Simulation summary

YScAlN3 [P3m1]
functional: GGA-PBEsol
calculated bandgap energy: 0.25 eV

TiAl3 [P4/mmm]
functional: WC
calculated bandgap energy: 0.00 eV
lab value: TiAl3 (phase not stated): band gap = 0 eV (metallic, no gap)

rhombohedral Al4C3 [R-3m], +1% biaxial strain in (0001), no Poisson relaxation
functional: GGA-PBE
calculated bandgap energy: 1.33 eV
lab value: unstrained Al4C3 (R-3m): band gap = 2.3 eV (single crystal, optical absorption)

antifluorite K2Te, uniaxial [001] strain of +2%
functional: SCAN
calculated bandgap energy: 2.48 eV

InP, uniaxial [001] strain of +1.5%
functional: HSE
calculated bandgap energy: 1.43 eV
lab value: unstrained InP (F-43m): band gap = 1.29 eV (298 K)

B6P [R-3m]
functional: HSE06@PBE
calculated bandgap energy: 3.25 eV
lab value: band gap = 3.35 eV

KLaS2 [R-3m], +4.5% biaxial strain in the (0001) plane
functional: HSE06@PBE
calculated bandgap energy: 3.71 eV
lab value: KLaS2 (R-3m): band gap = 3.82 eV (doped, band edge in photoluminescence excitation)

GaAlBAs3 [P3m1]
functional: HSE03
calculated bandgap energy: 0.79 eV